Computed values

[PBE+D3(BJ)] β-GaS (P63/mmc), sheet, 4 layers: electron affinity = 3.94 eV
[LDA] β-Ge3N4 (P63/m), C substituting for N (site 1 of 2), 1 in 16 (remark: doubtful: it includes the strain energy of another functional's geometry): substitution energy = 3.46 eV
[PBE] Li₄Au₂SiSn (R3m, No. 160), neutral tin-site vacancy, 32-atom supercell, elemental reference states (remark: doubtful: it includes the strain energy of another functional's geometry): defect formation energy = 0.85 eV
[PBE] ordered Hf₀.₅Zr₀.₅N (R-3m, No. 166): density of states within about 0.4 eV of the Fermi level = 0.311 states/eV per atom
[PBE+D3(BJ)] CdTeMoO₆ (P-42₁m, No. 113): volume = 14.2 Å³ per atom [measured: volume 14.05 Å³/atom (diffraction)]
[PBE] Mg3ZnO4 (Cmmm), Li substituting for Zn, 1 in 4: lattice constant a = 6.009 Å, lattice constant b = 8.529 Å, lattice constant c = 3.010 Å, mean distance from the doped site to its 6 nearest neighbours = 2.181 Å, change in volume per atom = -0.941 %
[r²SCAN+D3(BJ)] TiSnS₂Te₂ (P3m1, No. 156), neutral sulfur self-interstitial, 24-atom supercell, elemental reference states: defect formation energy = 0.17 eV
[PW91] pyrite-type zinc disulfide(001), 12.0 Å slab: calculated band gap = 1.49 eV [measured: bulk ZnS2 (Pa-3): band gap 2.7 eV]